First-principles data

Within r²SCAN, BaAu2SiSe4 [I222] is found to have an orientationally averaged effective hole mass (harmonic average) of 0.466 m_0.

Within HSE06, Zr2TiVAs2 [Immm] is found to have an electronic density of states near the Fermi level (within about 0.4 eV) of 0.345 states/eV per atom and a largest normal-mode wavenumber at the simulation cell's Brillouin-zone center of 332.0 cm⁻¹.

Cu2Si [Fm-3m] was studied in PBEsol, where its formation energy equals 0.0 eV atom⁻¹.

BaAl2Se2Te2 [Cccm] (-2% uniaxial strain along [100]) was studied in r²SCAN, where its lowest ω_opt(Γ) (< 0 if imaginary) equals 26.69 cm⁻¹, its average electronic part of the relative permittivity equals 5.318 and its directionally averaged long-wavelength refractive index equals 2.306.

Within DSH, silver aluminum sulfide (AgAlS2) [P3m1] ([0001]–[11-20] shear strain: +2.25%) is found to have a theoretical band-gap energy of 3.0 eV. Measurements on unstrained AgAlS2 (I-42d) find a band gap of 3.13 eV (single crystal, room-temperature gap).

Within SevenNet-0 (machine-learned potential), Tl2CdZnF6 [P4/mmm] is found to have a C44 of 17.94 GPa, an isotropic Poisson ratio (VRH) of 0.332, a longitudinal sound velocity v_l (polycrystalline) of 3.544 km/s, an aggregate shear-wave velocity V_S of 1.778 km/s and a θ_D from the mean sound velocity of 232.8 K.

beta-cristobalite silica [I-42d] (-1% axial strain in the [110] direction) was studied in HSE06+BSE, where its ground-state direct-exciton binding energy equals 1.308 eV and its index of refraction at 589 nm (excitons included) equals 1.539. As measured, unstrained SiO2 (amorphous, fused silica) has a refractive index of 1.55 (at 200 nm). As measured, unstrained SiO2 (α-quartz, P3121) has an exciton binding energy of 0.6 eV (single crystal, approximate, absorption edge minus first exciton peak).

Within MACE-MPA-0 (machine-learned potential), Pt5Cu [Cmmm] (remark: without LO-TO splitting) is found to have a highest optical phonon frequency at Γ of 182 cm⁻¹.

Within MACE-MPA-0 (machine-learned potential), ScPtP [F-43m] is found to have a lowest ω_opt(Γ) (< 0 if imaginary) of 181.3 cm⁻¹.

TiTa5Pt2 [P-4m2] was studied in PBEsol, where its formation energy equals -0.5 eV atom⁻¹.

KAgGa2S4 [I-42m] was studied in PET-MAD-S 1.6 (machine-learned potential) (remark: without LO-TO splitting), where its highest optical phonon frequency at Γ equals 343 cm⁻¹.

Within AM05, Sc4ZrRh [P4/mmm] is found to have an electronic density of states near the Fermi level (within about 0.2 eV) of 1.324 states/eV per atom.

Within HSE06, LuScCu2O2Te2 [P4mm] is found to have a theoretical band-gap energy of 1.2 eV.

Within r²SCAN, RhCu3 [Pmm2] is found to have a formation energy of 0.1 eV atom⁻¹.

Within PBEsol, BaSc2Ag3 [P4/mmm] (at the lattice parameters of BaY2Ag3) is found to have a ρλ along the c-axis of 27.01 10⁻¹⁶ Ω m².

MgCd2SeTe2 [P3m1] was studied in PBEsol, where its K_0 equals 42 GPa.

Within HSE06, AlB2N3 [Imm2] is found to have a theoretical direct band gap of 4.754 eV.

Within r2SCAN+SOC, barium hexafluorosilicate (BaSiF6) [R-3m] (+3% axial strain in the [0001] direction) is found to have a strain energy of 3.947 meV atom⁻¹ and a σ (uniaxial, tension positive) of 3.034 GPa.

Within PBEsol, Cu3In2 [P-3m1] is found to have a lowest ω_opt(Γ) (< 0 if imaginary) of 82.74 cm⁻¹, a phonon-limited basal-plane resistivity at 300 K of 6.173 μΩ cm, a phonon-limited electrical resistivity ρ_c at 300 K of 7.552 μΩ cm, a λ_e-ph of 0.277 and an electron mean free path (EMFP) at 300 K of 18.64 nm.

Ti2Ag [I4/mmm] was studied in GAM, where its average volume per atom equals 18 Å³ per atom.

Pt4Pd6LiZn [I4/mmm] was studied in r2SCAN+rVV10, where its electronic density of states near the Fermi level (within about 0.4 eV) equals 1.059 states/eV per atom.

rock-salt lead telluride (uniaxial [111] strain of +3.6%, laterally clamped) was studied in GFN1-xTB (tight binding), where its strain energy equals 14.06 meV atom⁻¹ and its σ (uniaxial, tension positive) equals 4.082 GPa.

Within HSE06, K2PdF3Cl [Amm2] is found to have a theoretical direct band gap of 3.562 eV and an orientationally averaged effective hole mass (harmonic average) of 1.839 m_0.

Within rVV10, manganese disulfide (MnS2) [R-3m] (+2.4% (0001) biaxial strain) is found to have an average volume per atom of 20 Å³ per atom. When unstrained MnS2 (Pa-3) is measured, the volume is 18.76 Å³/atom (diffraction).